Calculated properties

## rhombohedral rubidium(I) oxide [R-3m, rhombohedral]
DFT-HSE06 results
computed band gap: 1.23 eV

## Tl2CdF4 [I4/mmm], on the lattice of Tl2ZnF4
DFT-r2SCAN results
computed smallest direct gap: 3.793 eV

## rhombohedral Sr2RuGa [R3m, rhombohedral], at 1.5 GPa
DFT-r2SCAN results
change in volume: -5.386 %

## orthorhombic CaAg3Al2 [Cmmm, orthorhombic]
DFT (LDA) results
density of states within about 0.2 eV of the Fermi level: 0.347 states/eV per atom

## TaIrGe [F-43m], -2% biaxial strain in the (110) plane
DFT-r2SCAN results
remark: without LO-TO splitting
top optical phonon: 225 cm-1

## Rb2PdAsP [P21/m]
optB88-vdW results
remark: doubtful
hole mass (harmonic mean over directions): 0.705 m_e

## monoclinic tungsten(V) fluoride [C2/c, monoclinic], +1.2% biaxial strain in the (001) plane
r2SCAN+rVV10 results
density of states within about 0.4 eV of the Fermi level: 0.545 states/eV per atom
energy relative to the unstrained cell: 0.453 meV/atom
mean in-plane stress, positive in tension: 0.442 GPa

## orthorhombic Ca4TeSeF4 [Cmmm, orthorhombic], +1% biaxial strain in the (001) plane
DFT-HSE06 results
computed band gap: 2.86 eV

## HfSnO4 [Cmmm], at 5 GPa
sX-LDA results
computed smallest direct gap: 4.474 eV

## orthorhombic RbAuSe [Cmcm, orthorhombic]
vdW-DF-C09 results
remark: doubtful: it relaxed to a cell whose proportions differ from the given one's by over 8%
volume: 29.4 Å³/atom
measured: volume = 31.76 Å³/atom (diffraction)

## SnSi6C [P-42m], +2.4% biaxial strain in the (001) plane
DFT-r2SCAN results
volume: 19.2 Å³/atom

## Sn3Ge8Si [P3m1]
optB88-vdW results
remark: without LO-TO splitting
top optical phonon: 346 cm-1

## HfZrS2Te2 [P-3m1]
r2SCAN+rVV10 results
remark: without LO-TO splitting
top optical phonon: 315 cm-1

## fluorite-type platinum dialuminide
DFT (LDA) results
density of states within about 0.2 eV of the Fermi level: 0.390 states/eV per atom
mean Fermi velocity: 9.981 10⁵ m/s

## orthorhombic bismuth orthophosphate [Cmcm, orthorhombic], at 2 GPa
HSE06+BSE results
binding energy of the lowest direct exciton: 0.535 eV
energy of the lowest bright exciton: 4.966 eV
refractive index at 589 nm with excitons: 2.146

## Mn2CoGa [F-43m], +3.6% biaxial strain in the (001) plane
DFT (LDA) results
remark: doubtful
density of states within about 0.2 eV of the Fermi level: 0.364 states/eV per atom
mean Fermi velocity: 1.611 10⁵ m/s
spin polarisation near the Fermi level: 58.73 %
largest spin moment on one atom: 2.305 μB
energy relative to the unstrained cell: 23.80 meV/atom
mean in-plane stress, positive in tension: 9.897 GPa

## trigonal Ca3Be2Cu2As4 [P-3m1, trigonal]
DFT-r2SCAN results
energy of formation: -0.84 eV/atom

## tetragonal Rb3AuBr2 [I4/mmm, tetragonal]
MS1 results
mean electron mass: 0.56 m_e

## CdSb2 [P-3m1]
PET-MAD-S 1.6 (machine-learned potential) results
energy of formation: 0.04 eV/atom

## tetragonal K2CdTiO4 [I-4, tetragonal]
QSGW results
computed band gap: 6.18 eV

## tetragonal CuTi2As3 [P-4m2, tetragonal], on the lattice of CuHf2As3
DFT-PBEsol results
density of states within about 0.2 eV of the Fermi level: 0.595 states/eV per atom

## CsNaCdSnS4 [I-4]
DFT (LDA) results
energy of formation: -0.91 eV/atom

## hexagonal LaFBr2 [P63/mmc, hexagonal], +0.75% uniaxial strain along [11-20]
r2SCAN+D3(BJ) results
volume: 27.0 Å³/atom

## cubic BaSrY4O8 [F-43m, cubic]
SevenNet-l3i5 (machine-learned potential) results
transverse speed of sound in a polycrystal: 2.720 km/s
elastic Debye temperature: 349.5 K